C24H16S2 (P21): calculated and measured properties

### Volume
| source | value | notes |
|---|---|---|
| measured | 10.48 Å³/atom | 293 K, diffraction |
| rVV10 | 9.976 Å³/atom | calculated |